DFT results

At the GGA-PBE level, InAl5N6 in R3 shows an average volume per atom of 11 Å³/atom.
At the WC level, rhombohedral LuLiRb2Cl6 in R-3m shows an average volume per atom of 27 Å³/atom.
At the GGA-PBEsol level, hexagonal Hg2Th in P63/mmc (-2.4% biaxial strain in the (10-10) plane) shows an average volume per atom of 24 Å³/atom. In experiments on unstrained Hg2Th (P63/mmc), the volume is 24.96 Å³/atom (diffraction).
At the PBE+D3(BJ) level, W3MoS8 in P-6m2 (+0.75% biaxial strain in the (0001) plane) shows an average volume per atom of 18 Å³/atom.